TbCo3Ga2 (P6/mmm): theory against experiment

Lattice constant a
- calculated, PBE: 8.984 Å
- measured: 8.813 Å (diffraction)

Lattice constant c
- calculated, PBE: 3.838 Å
- measured: 4.063 Å (diffraction)